First-principles data

Task: estimate the DFT-PBEsol result for a sheet of TiPBr (+3% uniaxial strain in its plane, at right angles to a shortest lattice vector).
Answer: E$_{vac}$ − E$_{F}$ 5.4 eV

As measured, unstrained MoN (P63mc) has a volume of 10.01 Å³/atom (diffraction).
Task: estimate the rSCAN result for WC-type MoN ((0001) biaxial strain, ε = +2.4%).
Answer: volume 10 Å^3/atom

Experimentally, unstrained SiC (3C, F-43m) has a smallest direct gap of 6.0 eV (298 K).
Task: estimate the GW (G0W0 from PBE) result for 4H-SiC (P63mc) (+1.5% biaxial strain in the (0001) plane).
Answer: calculated direct gap E$_{g}$,dir 4.266 eV

Q: What does DFT-PBEsol give for MgCd$_{2}$ZnO$_{4}$ (Cm) ([100] axis strained uniaxially by -0.75%)?
A: The d$_{max}$ from Mg to its first coordination shell is 2.042 Å and the average transverse strain is 0.310 %.

Task: estimate the DFT-PBE result for monoclinic ZrO$_{2}$ (+1.5% (001) biaxial strain, out-of-plane dimension fixed).
Answer: energy difference ΔE with respect to the unstrained lattice 7.316 meV/atom and mean in-plane normal stress in the tension-positive convention 6.672 GPa

Q: What does DFT-HSE06 give for YSc$_{2}$InN$_{4}$ (P2/m) ((001) biaxial strain, ε = +3.6%)?
A: The calculated direct gap E$_{g}$,dir is 1.763 eV.

Q: What does DFT-r2SCAN give for CdHgS2 (Cm)?
A: The m$_{h}$* (harmonic average over directions) is 0.226 m₀.

Q: What does DFT-PBE give for NiPtAgAl (P4mm)?
A: The enthalpy of formation is -0.2 eV per atom.

Q: What does GFN1-xTB (tight binding) give for NbS2 (P63/mmc)?
A: The N(E) within ~0.2 eV of E$_{F}$ is 1.387 states/eV per atom.

Task: estimate the DFT-PBEsol result for Ga$_{2}$AlAs$_{3}$ (Imm2) ([010] axis strained uniaxially by +3%).
Answer: calculated energy gap 0.7 eV

Task: estimate the PET-OMat-S (machine-learned potential) result for Ta$_{3}$Al (Pm$\bar{3}$n).
Answer: lowest ω$_{opt}$(Γ) (< 0 if imaginary) 75.88 cm⁻¹

Q: What does SevenNet-l3i5 (machine-learned potential) give for Sc$_{2}$PbSnO$_{6}$ (R$\bar{3}$)?
A: The arithmetic mean of the Voigt and Reuss shear moduli is 54.11 GPa, the Hill-averaged Young's modulus is 140.2 GPa, the C$_{11}$ is 204.6 GPa, the C$_{12}$ is 89.02 GPa, the C$_{13}$ is 62.94 GPa and the C$_{33}$ is 192.1 GPa.

Task: estimate the DFT-PBE result for Cs2CuInI6 (Fm-3m).
Answer: lowest ω$_{opt}$(Γ) (< 0 if imaginary) -26.94 cm⁻¹

Q: What does DFT-r2SCAN give for InLiS (C2/m) (at 4 GPa)?
A: The N(E) within ~0.4 eV of E$_{F}$ is 0.123 states/eV per atom.

Q: What does DFT-PBEsol give for TiSi$_{2}$O$_{6}$ (C222) (remark: doubtful)?
A: The avg. NN distance at the Ti site (4 neighbors) is 1.801 Å.

Experiment gives BaTiO3 (P4mm) a band gap of 3.3 eV (n-type).
Task: estimate the DFT-HSE06 result for rhombohedral BaTiO$_{3}$ ((0001) biaxial strain, ε = +2%).
Answer: calculated energy gap 3.9 eV